Simulation summary

Crystal; Space group; System; Theory; Remark; Result; observed
Al2ScGaO6; R3, no. 146; (0001) in-plane biaxial strain of -1.5%; DFT-PBEsol; -; "unit-cell parameter a 4.911 Å; c lattice constant 13.50 Å; volumetric mass density 4.675 g/cm3; average nearest-neighbor distance ⟨dNN⟩ 1.898 Å; shortest Al–X distance (X in the first shell) 1.869 Å; distance from aluminum to the furthest atom in its first coordination sphere 1.998 Å"; -
CSi3O8; Fmm2, no. 42; -; DFT-PBE; -; "volumetric mass density 1.948 g/cm3; average nearest-neighbor distance ⟨dNN⟩ 1.518 Å; unit-cell parameter a 5.080 Å; b-axis length 12.52 Å; c lattice constant 12.02 Å; average nearest-neighbor distance at the 4-coordinate C site 1.383 Å"; -
simple cubic Sb; -; -; DFT-PBE; -; "unit-cell parameter a 3.103 Å; volumetric mass density 6.768 g/cm3; average nearest-neighbor distance ⟨dNN⟩ 3.103 Å; shortest Sb–X distance (X in the first shell) 3.103 Å; distance from antimony to the furthest atom in its first coordination sphere 3.103 Å"; "a = 3.16 Å (diffraction); Sb (α, R-3m): density 6697 kg/m³ (298 K)"
TiWO4; Cmmm, no. 65; -; DFT (r2SCAN); -; N(E) within ~0.2 eV of EF 0.578 states/eV per atom; -
Ti2Mn6B5; R-3m; -; DFT-PBE; -; largest local spin magnetic moment μ_spin 0.000 μB; -
In2GaAlSb4; P3m1; -3.6% biaxial strain in the (11-20) plane; SevenNet-0 (machine-learned potential); -; "energy relative to the unstrained structure 15.19 meV/atom; ⟨σ∥⟩ (tension positive) -1.999 GPa"; -
SnCdSiGeO7; P1, no. 1; uniaxially strained by +1.2% along [010]; PET-OMAD-S (machine-learned potential); -; mean atomic volume 12.5 A^3/atom; -
GeBi2Sb2Te7; P3m1; -1% biaxial strain in the (0001) plane; rev-vdW-DF2; -; "energy relative to the unstrained structure 1.371 meV/atom; ⟨σ∥⟩ (tension positive) -0.678 GPa"; -
SnMgN2; P3m1, no. 156; -; DFT-PBEsol; -; frequency of the lowest Γ-point optical mode (negative values denote imaginary frequencies) 125.5 1/cm; -
ordered ScGa0.5Al0.5O3; R3, no. 146; -; DFT-PBE; -; average electron effective mass 0.61 m0; -
elpasolite LaNaCs2Cl6; Fm-3m, no. 225; -; DFT-PBE; without LO-TO splitting; ω_max(Γ) 264 1/cm; -
V6FeNi; Pm-3; -; DFT (LDA); -; mean atomic volume 11.9 A^3/atom; -
MgScGaSnN4; Pm; -; DFT-PBEsol; doubtful; mean clamped-ion dielectric constant 6.372; -
ordered Co2Ge0.5Si0.5; P-6m2, no. 187; at 2.5 gigapascals; DFT (LDA); -; N(E) within ~0.2 eV of EF 1.002 states/eV per atom; -
ZnCa2O2Cl2; I4/mmm, no. 139; at 10 gigapascals; PBE0@PBE; -; theoretical smallest direct gap 6.257 eV; -
Al2CoPt; P4/mmm, no. 123; -; DFT-PBE; -; formation enthalpy -0.77 eV per atom; -